First-principles data

## HfTaTi2N4 (I4/mmm, no. 139)
hybrid DFT (HSE06) results
theoretical band gap: 0.00 eV

## HfNb3Ga2N2 (P3m1, no. 156)
hybrid DFT (HSE06) results
density of states within about 0.2 eV of the Fermi level: 0.418 states/eV per atom

## Sn3BiSbSe6 (P312, no. 149)
HSEsol+SOC results
volume: 28.2 Å³ per atom

## Pt5Sn (P-62m, no. 189)
PET-OMat-S (machine-learned potential) results
elastic constant C44: 30.51 GPa
Poisson's ratio (Hill average): 0.425
longitudinal speed of sound in a polycrystal: 3.627 km/s
transverse speed of sound in a polycrystal: 1.311 km/s
elastic Debye temperature: 174.5 K

## SbH (P2_1/m, no. 11)
r2SCAN+D3(BJ) results
volume: 20.8 Å³ per atom

## Co2CuSi2 (P4/mbm, no. 127)
SCAN+rVV10 results
theoretical band gap: 0.00 eV

## Ta3Pd (Pm-3n, no. 223)
rev-vdW-DF2 results
volume: 17.2 Å³ per atom

## B19 TiPt, -2% biaxial strain in the (001) plane
EAM (force field) results
volume: 16.0 Å³ per atom
experiment: unstrained TiPt (Pm-3m): volume = 16.26 Å³/atom (diffraction)